First-principles data

| compound | space group | system | method | remark | result | lab value |
|---|---|---|---|---|---|---|
| manganese triiodide (MnI₃) | P6₃/mcm, no. 193 | all spins aligned parallel | r2SCAN+rVV10 | - | magnetic moment per atom 1.00 μ_B/atom | - |
| tin carbide (SnC) | P6₃mc, no. 186 | +1.6% [11-20] uniaxial strain | DFT-LDA | - | volume per atom 16.0 Å³ per atom | - |
| Pt₂Co₅Ni₃ | P3m1, no. 156 | - | r2SCAN meta-GGA | - | DOS within ~0.2 eV of EF 0.968 states/eV per atom; spin polarization near the Fermi level -70.89 %; highest spin moment of any atom 2.068 μB | - |
| Cs₃Rb₂AuSbP | R3m, no. 160 | - | AM05 | - | calculated band gap Eg 0.84 eV | - |
| C3H12AlN | R3m | - | r2SCAN+D3(BJ)-ATM | doubtful | reciprocal of the direction-averaged inverse hole effective mass 3.559 mₑ | - |
| ScOs₂Ge₂ | I4/mmm, no. 139 | - | r2SCAN meta-GGA | without LO-TO splitting | highest Γ-point phonon frequency 309 cm^-1 | - |
| Rb₃CoH₆ | Fm-3m, no. 225 | 3 GPa | r2SCAN meta-GGA | - | absorption edge at α = 10 μm⁻¹ 4.549 eV; reflectance R at λ = 589 nm 10.64 %; index of refraction at 589 nm 1.968; imaginary part of the refractive index at 589 nm 0.000; index of refraction at 193 nm 1.261; imaginary part of the refractive index at 193 nm 0.794 | - |
| PtTaF6 | C2/m | -1.2% biaxial strain in the (100) plane | TASK | - | DOS within ~0.2 eV of EF 0.499 states/eV per atom | - |
| CaScPd₂As₂ | P-3m1, no. 164 | fixed CaLaPd₂As₂ cell | TM | - | calculated band gap Eg 0.00 eV | - |
| Ag2ZnSnS3Te | Cm | +3% shear strain between [100] and [010] | PBEsol+D3 | - | calculated band gap Eg 0.00 eV | - |
| BeCu₂GeTe₄ | I-4, no. 82 | - | HSE06 hybrid DFT | - | volume per atom 25.6 Å³ per atom | - |
| NiAs-type NbS | P63/mmc | -1.5% uniaxial strain along [11-20] | DFT (PBEsol) | - | volume per atom 15.1 Å³ per atom | unstrained NbS (P63/mmc): volume 15.42 Å³/atom (diffraction) |
| SrCaY4O8 | F-43m | -2.4% biaxial strain in the (001) plane | DFT (PBEsol) | - | average electron effective mass 0.57 mₑ | - |
| InMnGe | P4/nmm | - | WC | doubtful: it includes the strain energy of another functional's geometry | E_f 0.03 eV atom⁻¹ | - |
| K₂CaTa₂O₇ | I4/mmm, no. 139 | - | r2SCAN+rVV10 | doubtful: it includes the strain energy of another functional's geometry | E_f -3.04 eV atom⁻¹ | - |
| Nb₂AlC MAX phase | - | - | SevenNet-l3i5 (machine-learned potential) | - | volume per atom 14.8 Å³ per atom | - |